We ran PBE on Ru3Co2Al5 (space group P2/m) (+1% uniaxial strain along [100]) and found that its volume is 12.9 Å³ per atom.
When Al5Ta3 (space group #47) is calculated with LAK (remark: doubtful: it includes the strain energy of another functional's geometry), the formation energy is -0.28 eV per atom.
We ran LDA (VWN) on ScMn6Sn6 (space group P6/mmm) (no spin) (remark: doubtful) and found that its density of states within about 0.4 eV of the Fermi level is 1.649 states/eV per atom.
We ran MACE-MPA-0 (machine-learned potential) on Bi2FeGaO6 (space group #146) and found that its elastic constant C44 is 38.53 GPa, its Poisson's ratio (Hill average) is 0.305, its longitudinal speed of sound in a polycrystal is 4.340 km/s, its transverse speed of sound in a polycrystal is 2.299 km/s and its elastic Debye temperature is 326.6 K.
When CsCl-type AgGd (space group #221) is calculated with r2SCAN, the density of states within about 0.2 eV of the Fermi level is 1.057 states/eV per atom, the mean Fermi velocity is 4.250 10⁵ m/s, the spin polarisation near the Fermi level is 26.68 % and the largest spin moment on one atom is 7.266 μB.
When CaBaTi2O6 (space group P4mm) is calculated with PBEsol (remark: doubtful), the hole mass (harmonic mean over directions) is 1.380 m_e.
We ran mBJ on AlGaIn2O6 (space group #8) and found that its calculated band gap is 3.51 eV.
We ran PBEsol on an atomically thin sheet of indium monoselenide (remark: without LO-TO splitting) and found that its highest zone-center phonon frequency is 226 cm⁻¹.
When I2K4O (space group #139) (under biaxial strain of -1% in the (100) plane) is calculated with PBE, the volume is 35.8 Å³ per atom.
When AsNbPTa (space group #44) (+1.6% [010] uniaxial strain, lateral dimensions fixed) is calculated with PBEsol, the density of states within about 0.2 eV of the Fermi level is 0.151 states/eV per atom, the mean Fermi velocity is 3.541 10⁵ m/s, the energy relative to the unstrained cell is 3.938 meV/atom and the uniaxial stress, positive in tension is 5.016 GPa.
We ran PBE on CaCoO2 (space group P4/mmm) (+2% uniaxial strain along [100], other dimensions held) and found that its net magnetic moment is 0.51 μB per atom.
When an atomically thin sheet of GeMnP2Te6 is calculated with LDA (remark: doubtful), the work function is 4.57 eV.
When SrRuO3 (space group Imma) is calculated with PBE (remark: doubtful), the density of states within about 0.2 eV of the Fermi level is 0.389 states/eV per atom, the spin polarisation near the Fermi level is -52.35 % and the largest spin moment on one atom is 1.360 μB. Experiment gives SrRuO3 (Pnma) an ordered moment of 1.4 μB (for Ru, at a low temperature, by neutron diffraction, on a powder).
We ran PET-OMAD-S (machine-learned potential) on HfMoN2 (space group #187) (under biaxial strain of +1.5% in the (0001) plane) and found that its volume is 10.7 Å³ per atom.
When Mo2N3W (space group #12) (+6.75% shear, axes [001] and [010]) is calculated with PBE, the mean distance to the nearest neighbour is 2.131 Å, the shortest distance from W to its first shell of neighbours is 2.126 Å and the longest distance from W to its first shell of neighbours is 2.232 Å.
When Ag9AuIn2 (space group #65) is calculated with r2SCAN+rVV10 (remark: doubtful: it includes the strain energy of another functional's geometry), the formation energy is -0.05 eV per atom.
When rutile germania (space group #136) (under biaxial strain of +1% in the (001) plane) is calculated with PBEsol, the calculated smallest direct gap is 1.094 eV. Measurements on unstrained GeO2 (rutile, P42/mnm) find a band gap of 4.6 eV (single crystal, spectroscopic ellipsometry).
We ran LDA on an atomically thin sheet of lead(II) oxide and found that its mean distance to the nearest neighbour is 2.296 Å, its height between the outermost atoms is 2.403 Å, its lattice constant a is 3.912 Å and its mean distance from the Pb site to its 4 nearest neighbours is 2.296 Å.
We ran PET-OMat-S+D3(BJ) (machine-learned potential) on Ga4Se3Te (space group #156) (under biaxial strain of -0.5% in the (0001) plane) and found that its energy relative to the unstrained cell is 0.420 meV/atom and its mean in-plane stress, positive in tension is -0.525 GPa.
We ran SCAN on AuAlSSe (space group Cc) (remark: doubtful: it includes the strain energy of another functional's geometry) and found that its formation energy is -0.73 eV per atom.
When La2SSe2 (space group #187) is calculated with MACE-MPA-0 (machine-learned potential), the lowest optical phonon at the zone centre (negative if imaginary) is -65.02 cm⁻¹.
We ran MACE-MPA-0+D3(BJ) (machine-learned potential) on SnSrTi2O6 (space group P4/mmm) and found that its formation energy is -2.90 eV per atom.
We ran PBE on AsCa2O6V (space group #87) and found that its density of states within about 0.2 eV of the Fermi level is 0.412 states/eV per atom, its spin polarisation near the Fermi level is 96.13 % and its largest spin moment on one atom is 1.758 μB.
We ran LDA on AuInO2 (space group #99) and found that its density of states within about 0.2 eV of the Fermi level is 0.610 states/eV per atom and its mean Fermi velocity is 2.233 10⁵ m/s.
We ran PET-OMat-S (machine-learned potential) on α-quartz silica (space group #154) (under biaxial strain of +0.8% in the (0001) plane) and found that its volume is 13.5 Å³ per atom. Experimentally, unstrained SiO2 (P3221) has a volume of 13.03 Å³/atom (diffraction).
We ran PBE on CdCu2O4Sn (space group #12) (remark: doubtful: it includes the strain energy of another functional's geometry) and found that its formation energy is -0.90 eV per atom.
When As (space group Pm-3m) is calculated with PBE+D3(BJ), the density of states within about 0.2 eV of the Fermi level is 0.418 states/eV per atom, the mean Fermi velocity is 16.00 10⁵ m/s, the shear modulus (Hill average) is 42.38 GPa, the Young's modulus (Hill average) is 109.2 GPa, the energy relative to the Cmce structure is 28.80 meV/atom and the Poisson's ratio (Hill average) is 0.289. Experiment gives As (R-3m) a Young's modulus of 75.8 GPa.
We ran r2SCAN on HZO (space group #7) (under biaxial strain of +0.5% in the (010) plane) and found that its lowest optical phonon at the zone centre (negative if imaginary) is 101.3 cm⁻¹, its mean electronic relative permittivity is 4.688 and its long-wavelength refractive index (mean over directions) is 2.165.
When Ge2Si (space group #139) is calculated with LAK (remark: doubtful: it includes the strain energy of another functional's geometry), the energy relative to the Imm2 structure is 775.1 meV/atom.
We ran PET-OMat-S (machine-learned potential) on Fe3Pt2 (space group #139) and found that its volume is 13.5 Å³ per atom.
We ran r2SCAN on Ge2Si3Sn (space group #44) (under biaxial strain of -1.2% in the (001) plane) and found that its energy relative to the unstrained cell is 3.206 meV/atom and its mean in-plane stress, positive in tension is -1.798 GPa.
We ran PBEsol on Cl4Na2Ni (space group #141) (under biaxial strain of +4.5% in the (001) plane) and found that its lattice constant a is 8.120 Å, its lattice constant c is 9.875 Å, its density is 2.514 g/cm³, its mean distance to the nearest neighbour is 2.393 Å, its shortest distance from Ni to its first shell of neighbours is 2.254 Å and its longest distance from Ni to its first shell of neighbours is 2.254 Å.